DFT results

Q: What does EAM (force field) give for tetragonal Fe2CoNi in No. 123 (remark: without LO-TO splitting)?
A: The top optical phonon is 278 cm⁻¹.

Task: estimate the PBEsol result for orthorhombic LaY3N4 in No. 65 ((001)-plane biaxial strain: +2%) (remark: doubtful: the gap is so narrow that the bands may be crossed or inverted).
Answer: calculated band gap 0.1 eV

Q: What does PBE+D3(BJ) give for ScInS3 in P3m1?
A: The calculated smallest direct gap is 1.690 eV.

Task: estimate the PBEsol result for PtNiSi2 in Pmc21 (-3.6% uniaxial strain along [010]).
Answer: density of states within about 0.2 eV of the Fermi level 0.213 states/eV per atom, energy relative to the unstrained cell 10.52 meV/atom and uniaxial stress, positive in tension -7.061 GPa

Q: What does rev-vdW-DF2 give for HfZrCl8 in P2?
A: The volume is 27 Å³ per atom.

Q: What does r2SCAN give for an isolated sheet of SnGeSe4?
A: The ionization potential is 6.1 eV.

Q: What does PBE give for an isolated sheet of BiInSeTe2 (remark: doubtful)?
A: The ionization potential is 5.6 eV.

Task: estimate the rev-vdW-DF2 result for orthorhombic Ge3SSe2 in No. 71.
Answer: energy of formation -0.3 eV per atom

Task: estimate the GFN1-xTB (tight binding) result for rhombohedral HfGeSi4N8 in No. 160 (-3% (10-10) biaxial strain, out-of-plane dimension fixed).
Answer: calculated band gap 1.8 eV

Q: What does PBEsol give for monoclinic Al5P2As3 in No. 8 (constrained to the Ga5P2As3 lattice)?
A: The calculated smallest direct gap is 2.168 eV.

Task: estimate the PBEsol result for monoclinic Co3In2Bi2 in No. 12.
Answer: net moment 0.2 μB per atom

Task: estimate the PW91 result for GeZrO4 in Cmmm.
Answer: hole mass (harmonic mean over directions) 1.709 m_e, shear modulus (Hill average) 97.97 GPa, Young's modulus (Hill average) 251.8 GPa, Poisson's ratio (Hill average) 0.285 and longitudinal speed of sound in a polycrystal 7.746 km/s

Q: What does PBEsol give for hexagonal Ge3Si in No. 186 (shear strain of +1.5% between the [0001] and [1-100] directions)?
A: The energy relative to the unstrained cell is 0.658 meV/atom and the shear stress is 0.648 GPa.

Q: What does PBEsol give for La2ScIn9 in P-3m1 (+3% biaxial strain in the (0001) plane)?
A: The strain normal to the (0001) plane is -2.385 %.

Q: What does PET-OMat-S (machine-learned potential) give for hexagonal TiCrAlC in No. 186 (remark: without LO-TO splitting)?
A: The top optical phonon is 676 cm⁻¹.

Q: What does PBEsol give for orthorhombic K2CoTiO4 in No. 25 (at 4 GPa)?
A: The lattice constant a is 2.929 Å, the lattice constant b is 4.476 Å, the lattice constant c is 6.968 Å, the density is 4.525 g/cm³, the mean distance to the nearest neighbour is 2.053 Å and the shortest distance from K to its first shell of neighbours is 2.401 Å.

Task: estimate the PBE result for rhombohedral ScGaZnO4 in No. 160 (under uniaxial strain of -4.5% in the [11-20] direction, other dimensions fixed).
Answer: hole mass (harmonic mean over directions) 1.987 m_e, energy relative to the unstrained cell 20.86 meV/atom and uniaxial stress, positive in tension -12.77 GPa

Task: estimate the PBE+U result for tetragonal CsLaV2O7 in No. 123.
Answer: net moment 0.0 μB per atom

Task: estimate the PBE result for buetschliite (K2CaC2O6) (-1.5% (0001) biaxial strain, out-of-plane dimension fixed).
Answer: energy relative to the unstrained cell 3.543 meV/atom and mean in-plane stress, positive in tension -2.331 GPa

Q: What does PBEsol give for monoclinic Ti2W3Cu in No. 5 (at 12 GPa)?
A: The longest distance from W to its first shell of neighbours is 2.878 Å and the change in volume is -4.982 %.

Q: What does PBE give for L12 Fe3Ni (+0.5% strain applied along the [001] axis)?
A: The calculated band gap is 0.0 eV.

Task: estimate the PBE+D3(BJ) result for orthorhombic SiPCl in No. 46.
Answer: calculated band gap 1.4 eV

Q: What does PBEsol give for hexagonal Nb3AlC2 in No. 194 (-1% strain applied along the [0001] axis)?
A: The volume is 13 Å³ per atom.

Q: What does PBEsol give for cubic PtPbSi in No. 216?
A: The density of states within about 0.2 eV of the Fermi level is 0.414 states/eV per atom and the mean Fermi velocity is 8.089 10⁵ m/s.

Task: estimate the MACE-MPA-0 (machine-learned potential) result for orthorhombic KScTi2O6 in No. 38.
Answer: energy of formation -3.0 eV per atom

Q: What does PBE give for trigonal Ga2AlAs3 in No. 156?
A: The elastic constant C33 is 132.0 GPa, the elastic constant C44 is 35.76 GPa, the Poisson's ratio (Hill average) is 0.237, the Vickers hardness (empirical estimate) is 6.111 GPa, the longitudinal speed of sound in a polycrystal is 5.065 km/s and the transverse speed of sound in a polycrystal is 2.975 km/s.

Task: estimate the PBE result for monoclinic CdSnO3 in No. 12 (remark: doubtful: it includes the strain energy of another functional's geometry).
Answer: energy of formation -1.2 eV per atom

Task: estimate the WC result for monoclinic Pd7Se2 in No. 14 ((010)-plane biaxial strain: -3.6%).
Answer: calculated band gap 0.0 eV

Q: What does SevenNet-0 (machine-learned potential) give for orthorhombic SnGeO4 in No. 65 (shear strain of +2.25% between the [010] and [001] directions)?
A: The lowest optical phonon at the zone centre (negative if imaginary) is 131.6 cm⁻¹.

Task: estimate the MACE-MPA-0 (machine-learned potential) result for rhombohedral Li2HCl in No. 166 (+3% strain applied along the [1-100] axis).
Answer: volume 13 Å³ per atom

Task: estimate the LDA result for NiAs-type MoN in P63/mmc.
Answer: density of states within about 0.2 eV of the Fermi level 0.482 states/eV per atom and mean Fermi velocity 6.779 10⁵ m/s

Task: estimate the r2SCAN result for orthorhombic LaSO in No. 64 (+1.5% strain applied along the [100] axis).
Answer: calculated band gap 1.8 eV
Experiment gives unstrained LaSO (Cmce) a band gap of 2.56 eV (powder, diffuse reflectance).